Simulation summary

With PET-OMat-S (machine-learned potential), we obtain for a (100)-oriented NbRhNi surface in #38 (9.6 Å film) a specific surface energy of 2.3 J/m^2.
With r²SCAN+SOC, we obtain for a Sn atom occupying a Pt lattice site in MnP-type platinum silicide (1 in 16) (remark: doubtful: it includes the strain energy of another functional's geometry) a substitution energy of 4.3 eV.
Calculations on Ti4WCo3 in #123 with r²SCAN yield a D(E) averaged from about 0.4 eV below to about 0.4 eV above EF of 0.959 states/eV per atom.
Calculations on LiMgCl2Br in P21/m with HSE06 yield a shortest interatomic contact of 2.382 Å.
Calculations on silver gallium sulfide in #156 with r²SCAN yield an average volume per atom of 19 Å^3/atom. As measured, AgGaS2 (I-42d) has a volume of 21.30 Å³/atom (diffraction).
With HSE06, we obtain for a (100)-oriented WRu3 surface in #139 (3.8 Å film) a theoretical band gap of 0.0 eV.
With r²SCAN, we obtain for a (10-10)-oriented Ca4RhAu3 surface in #166 (5.7 Å film) a specific surface energy of 0.8 J/m^2.
Calculations on ZrTiSe4 in #12 with rVV10 yield an average volume per atom of 24 Å^3/atom. When ZrTiSe4 (P2/m) is measured, the volume is 23.13 Å³/atom (diffraction).
Calculations on a Bi atom occupying a Sn lattice site in Sn2ZrF8 in #12 (1 in 6) with r²SCAN+rVV10 (remark: doubtful: differences from other cells or methods may come from unequal k-meshes, smearings or other settings) yield a largest atomic spin magnetic moment of 0.211 Bohr magnetons.
With rVV10, we obtain for a two-dimensional (2D) nanosheet of CaS2C2O6F6 in #148 (1 layer) a cleavage energy of 0.1 J/m^2.
Calculations on TiHf2NbC4 in R3m with PBEsol yield an incompressibility of 269 GPa.
With LDA, we obtain for a Sb atom occupying a Ta lattice site in 2H-tantalum diselenide in #194 (1 in 8) (remark: doubtful: the cells may differ in a second way, such as a distortion that only some of them made, so their differences needn't come from the stated change) a D(E) averaged from about 0.4 eV below to about 0.4 eV above EF of 0.610 states/eV per atom.
Calculations on a neutral Se-on-Sn antisite in YIn2SnSe4 in P2/m (32-atom cell) with r²SCAN (remark: doubtful: the cell's symmetry or starting geometry may have kept it from a lower structure) yield a D(E) averaged from about 0.4 eV below to about 0.4 eV above EF of 0.232 states/eV per atom.
With HSE06, we obtain for an Au atom occupying a Mg lattice site in rock-salt magnesium selenide (1 in 16) a theoretical max. energy gap near EF of 1.464 eV and a theoretical occupied-unoccupied gap of 0.000 eV. When undoped MgSe (zincblende, F-43m) is measured, the band gap is 4.0 eV.
With HSE06, we obtain for Co2Ni3Cu2 in #8 (remark: doubtful: the run may have ended in a false, metastable or unconverged electronic or spin state) a spin polarization P close to the Fermi level of -32.42 %.
With PBEsol, we obtain for a neutral Ni antisite on the Ge site in Sr2NiGe in #160 (28-atom cell, from the pure elements) an E_f of 1.6 eV.
With PBEsol, we obtain for a (100)-oriented Fe2Pd8Ag surface in #12 (6.6 Å film) a net spin moment of 0.8 μB per atom.
Calculations on the (10-10) surface of Hf2Ni4ZnIn in P-3m1 (3.6 Å film) with optPBE-vdW yield a D(E) averaged from about 0.2 eV below to about 0.2 eV above EF of 0.935 states/eV per atom.
Calculations on a (11-20)-oriented SrMg2As2 surface in #164 (17.6 Å film) with HISS yield an ionisation energy of 4.8 eV.
With HSE06, we obtain for a (110)-oriented La3Pt2Cu4 surface in #12 (7.9 Å film) (remark: doubtful: it includes the strain energy of another functional's geometry) a specific surface energy of 1.1 J/m^2.
With PBEsol, we obtain for NiCo2Pd in #156 an average volume per atom of 12 Å^3/atom.
Calculations on a (001)-oriented MnPt2Zn8 surface in #71 (10.5 Å film) with SOGGA (remark: not the ground state) yield a theoretical band gap of 0.0 eV.
With r²SCAN, we obtain for the neutral N vacancy (next to 6 In) in Sc2In2GaN5 in #166 (30-atom cell, from the pure elements) an E_f of 2.4 eV.
With LDA, we obtain for Ge3Si2C in #119 a lowest optical phonon frequency at Γ (imaginary shown as negative) of 94.87 cm-1.
Calculations on P substituting for O (5-fold site) in BaO3 in Aea2 (4.17% P) with RS-DDH yield a theoretical max. energy gap near EF of 3.427 eV, a theoretical occupied-unoccupied gap of 3.427 eV, a total magnetic moment per cell of 1 Bohr magnetons and a largest atomic spin magnetic moment of 0.116 Bohr magnetons.
Calculations on Ba2Sr4MgIn in P4mm with HISS+SOC (remark: doubtful: it includes the strain energy of another functional's geometry) yield a ΔE_mix vs. P4mm BaSr2Mg and P4mm BaSr2In of -7.766 meV atom⁻¹.
Calculations on a (010)-oriented Y6SbTe3S2 surface in #12 (18.5 Å film) with r²SCAN+rVV10 yield a specific surface energy of 1.1 J/m^2.
With SevenNet-l3i5 (machine-learned potential), we obtain for a neutral N interstitial in La4B2N5 in C2/m (33-atom cell, from the pure elements) an E_f of 0.6 eV.
Calculations on a Br atom occupying an I lattice site (site 2 of 2) in a sheet of Bi2SSeI2 (1 in 12) with BLYP (remark: doubtful) yield an EA of 4.2 eV.
With HSEsol, we obtain for a (11-20)-oriented Pb3Sn2Se2Te3 surface in #160 (8.8 Å film) an ionisation energy of 4.8 eV.
With r²SCAN, we obtain for Sr2Rh in #225 an average volume per atom of 32 Å^3/atom.
Calculations on an Au atom occupying a Ni lattice site in CaNi2Cu4 in #139 (1 in 8) with PBEsol yield a substitution energy of -0.5 eV.